DFT results

CuPt-ordered InAs0.5Sb0.5(11-20) surface, 8.8 Å thin film
functional: PBE+D3(BJ)
ionization potential: 4.68 eV

Si3As3N(0001) surface (P63/m), 9.6 Å thin film
functional: PBEsol
ionization potential: 5.28 eV

ordered Sn0.5Si0.5O2(110) surface (I41/amd), 9.3 Å thin film
functional: PBE+D3(BJ)
ionization potential: 7.87 eV

alpha-CsCl (Pm-3m), (110) surface, 5.7 Å film
functional: HSE06@PBE
ionization potential: 6.46 eV
lab value: CsCl (Pm-3m): ionisation energy 7.71 eV (photoelectric threshold)

indium monosulfide (InS) (P63/mmc), two-dimensional crystal, 2-layer slab
functional: PBE+D3(BJ)+SOC
ionization potential: 6.12 eV

ordered In0.5Al0.5P0.5Sb0.5(11-20) surface (P3m1), 8.5 Å thin film
functional: r2SCAN+D3(BJ)
ionization potential: 5.07 eV

BiSbTe3 (R3m), sheet, 3 layers
functional: HSE06
remark: doubtful
ionization potential: 4.96 eV

rutile titania(100) surface (P42/mnm), 13.9 Å thin film
functional: r2SCAN
ionization potential: 7.97 eV
lab value: TiO2 (P42/mnm): ionisation energy 8.2 eV ((110) face)